First-principles data

- NaSbO3 in Pm-3m, cubic: SevenNet-l3i5 (machine-learned potential) volume 12.4 Å³ per atom [observed: NaSbO3 (R-3): volume = 12.92 Å³/atom (diffraction)]
- LuVS6 in Pm: vdW-DF-cx (remark: doubtful: it includes the strain energy of another functional's geometry) energy of formation -1.04 eV per atom